Simulation summary

formula  space group  system  experimental value  functional  result
triclinic Ge1 Mo1 O2  P-1  spin polarisation off  -  r²SCAN  V/N 12 Å3/atom
tetragonal Rh3 Ti4  I4/mmm  -  -  r²SCAN  V/N 15 Å3/atom
antifluorite distrontium silicide  -  -  Sr2Si (Pnma): formation enthalpy -119.1 kJ/mol, or -0.4115 eV/atom (powder, 298 K, Knudsen effusion mass spectrometry and weight loss)  r²SCAN+rVV10  ΔHf -0.5 eV atom⁻¹
orthorhombic Sn1 Te4 Zr1  Cmc21  -  -  the study of doping limits (r²SCAN+rVV10, against HSE06's band edges)  n-type Fermi-level pinning position below the conduction band edge -0.07 eV; p-type Fermi-level pinning energy above the valence-band maximum -0.73 eV